Computed values

[SevenNet-0 (machine-learned potential)] orthorhombic Au2Cu2In3Sn (Pmm2, orthorhombic) (remark: without LO-TO splitting): top zone-centre optical mode = 162 cm-1
[GGA-PBEsol] trigonal ordered Mg0.5Hg0.5Se (P3m1, trigonal), -1.5% strain applied along the [1-100] axis (remark: without LO-TO splitting): top zone-centre optical mode = 273 cm-1
[GGA-PBEsol] Co3Fe (Pm-3m) (remark: without LO-TO splitting): top zone-centre optical mode = 307 cm-1
[CHGNet 0.3.0 (machine-learned potential)] rhombohedral ordered AlAs0.5Sb0.5 (R3m, rhombohedral), biaxial ε∥ = +1%, (11-20) plane (remark: without LO-TO splitting): top zone-centre optical mode = 271 cm-1
[GGA-PBE] SnBiSbTe4, sheet (remark: without LO-TO splitting): top zone-centre optical mode = 158 cm-1
[PET-OMAD-S (machine-learned potential)] tetragonal NiAu2O4 (I4_1/a, tetragonal) (remark: without LO-TO splitting): top zone-centre optical mode = 610 cm-1
[PET-OMat-S (machine-learned potential)] Zn2SSe (P3m1), -0.75% uniaxial strain along [11-20] (remark: without LO-TO splitting): top zone-centre optical mode = 282 cm-1
[GGA-PBEsol] rhombohedral ordered Hf0.5Zr0.5O2 (R-3m, rhombohedral), at 4.5 GPa (remark: without LO-TO splitting): top zone-centre optical mode = 603 cm-1
[GGA-PBE] trigonal CdZnSSe (P3m1, trigonal), biaxial ε∥ = +2.4%, (0001) plane (remark: without LO-TO splitting): top zone-centre optical mode = 274 cm-1
[non-SCC DFTB (tight binding)] orthorhombic SiO2 (Pna2_1, orthorhombic), +0.8% strain applied along the [001] axis (remark: without LO-TO splitting): top zone-centre optical mode = 1179 cm-1 [expt.: unstrained SiO2 (rutile (stishovite), P42/mnm): highest zone-centre phonon = 967 cm⁻¹ (Raman scattering)]
[r²SCAN] Si (remark: without LO-TO splitting): top zone-centre optical mode = 519 cm-1 [expt.: highest zone-centre phonon = 520 cm⁻¹ (diamond cubic, single crystal, micro-Raman)]
[GFN1-xTB (tight binding)] rhombohedral ordered AlP0.5As0.5 (R3m, rhombohedral), biaxial ε∥ = +2.4%, (0001) plane (remark: without LO-TO splitting): top zone-centre optical mode = 386 cm-1
[SevenNet-l3i5 (machine-learned potential)] Li5ClBr4 (I4/mmm) (remark: without LO-TO splitting): top zone-centre optical mode = 335 cm-1
[r²SCAN] GaAs, biaxial ε∥ = +3%, (001) plane (remark: without LO-TO splitting): top zone-centre optical mode = 254 cm-1 [expt.: unstrained GaAs (F-43m): highest zone-centre phonon = 269.1 cm⁻¹ (polycrystal, 295 K, micro-Raman)]
[GGA-PBE] trigonal Mg4Sn3SiN8 (P3m1, trigonal) (remark: without LO-TO splitting): top zone-centre optical mode = 910 cm-1
[GGA-PBEsol] orthorhombic ordered In0.75Ga0.25Sb (Amm2, orthorhombic) (remark: without LO-TO splitting): top zone-centre optical mode = 194 cm-1